Computed values

Al1 Cd1 In1 O4 (space group #160) was studied in SevenNet-0+D3(BJ) (machine-learned potential), where its energy of formation equals -1.97 eV per atom.
Al1 N2 Sc1 (11-20) (space group #156) (film thickness 10.0 Å) was studied in DFT (PBE), where its electron affinity equals 2.08 eV.
The (010) surface of InGa3P2As2 (space group Cm) (10.0 Å film) was studied in PBE+D3(BJ), where its ionization potential equals 5.09 eV.
Within DFT (PBE), Mg1 O3 Si1 (space group #12) is found to have a mean distance from Si to its nearest neighbour of 1.630 Å.
Within DFT (PBEsol), CuPt-type InGaAs<sub>2</sub> (11-20) (film thickness 8.4 Å) (remark: doubtful: it includes the strain energy of another functional's geometry) is found to have a surface energy of 0.56 J/m².
Al4 Ge1 O8 (space group #12) was studied in DFT (PBEsol), where its shortest distance between two atoms equals 1.758 Å.
Br<sub>Te</sub> (3-fold site) in sylvanite AuAgTe<sub>4</sub> (on 1 of 16 sublattice sites) was studied in DFT (PBEsol), where its substitution energy equals -0.18 eV.
I<sub>Se</sub> in Ga3 In1 S3 Se1 (space group #156) (on 1 of 4 sublattice sites) was studied in r2SCAN+D4, where its substitution energy equals 1.71 eV.
As measured, CdTe (F-43m) has a volume of 34.01 Å³/atom (diffraction). wurtzite CdTe was studied in DFT (PBE), where its volume equals 36.3 Å³ per atom.
A two-dimensional structure of Nb1 S2 (space group #186) (thickness of 4 layers) was studied in DFT (PBEsol), where its work function equals 5.40 eV.
Al1 Tl1 (space group #166) was studied in DFT (PBEsol), where its lattice constant a equals 3.256 Å, its density equals 8.318 g/cm³, its mean distance to the nearest neighbour equals 3.140 Å and its mean distance from Tl to its 12 nearest neighbours equals 3.198 Å.
Within DFT (PBEsol), ZrSiC2 (space group P63mc) (remark: without LO-TO splitting) is found to have a top optical phonon of 799 cm⁻¹.
Within DFT (PBEsol), C7 Si1 (11-20) (space group #156) (film thickness 4.0 Å) is found to have a work function of 5.21 eV.
Within DFT (PBEsol), Br1 Cl3 K4 (space group #229) is found to have a calculated band gap of 4.67 eV.
As measured, Si3N4 (amorphous) has an electron affinity of 2 eV. The (0001) surface of beta-Si3N4 (space group P63/m) (7.3 Å film) was studied in DFT-LDA, where its electron affinity equals 4.19 eV.
Experimentally, WS2 (R3m) has an optical gap of 2.02 eV (film, 1 layer, photoluminescence band centre). Within HSE06@PBE, a sheet of 3R-WS2 (space group R3m) (1 layer) is found to have a calculated band gap of 2.45 eV.
Within DFT-LDA, Ge1 Si1 (0001) (space group #166) (19.2 Å film with H-terminated surfaces) (remark: doubtful: it includes the strain energy of another functional's geometry) is found to have a surface energy relative to the bulk and H2 molecules of 0.261 J/m².
Within r2SCAN meta-GGA, Cd1 Sb1 (010) (space group #61) (film thickness 8.4 Å) is found to have a calculated smallest direct gap of 1.177 eV.
In the lab, LiI (Fm-3m) shows a volume of 27.00 Å³/atom (diffraction). Within PET-MAD-S 1.6+D3(BJ) (machine-learned potential), wurtzite LiI is found to have a volume of 31.5 Å³ per atom.
Within DFT (PBEsol), Nb<sub>Hf</sub> in Hf1 O8 Si1 Zr2 (space group #65) (on 1 of 4 sublattice sites) is found to have a net spin moment of the cell of 0.998 μB and a largest spin moment on one atom of 0.751 μB.
La1 Rh1 Si3 (100) (space group #107) (film thickness 6.4 Å) was studied in DFT (PBEsol), where its surface energy equals 1.37 J/m².
Tl<sub>Mg</sub> in F6 K2 Mg1 Zn1 (space group #225) (dopant: Tl, 25%) was studied in DFT (PBEsol), where its calculated widest gap near the Fermi level equals 3.164 eV and its calculated gap between filled and empty levels equals 0.202 eV.
Experimentally, the (110) surface of NiAl (Pm-3m) has a work function of 4.81 eV (CsCl structure (B2), (110) face, photoemission low-energy cutoff). The (110) surface of B2 NiAl (space group Pm-3m) (12.3 Å film) was studied in revPBE, where its work function equals 4.51 eV.
N8 Ta1 W7 (space group #6) was studied in r2SCAN meta-GGA, where its density of states within about 0.4 eV of the Fermi level equals 0.460 states/eV per atom.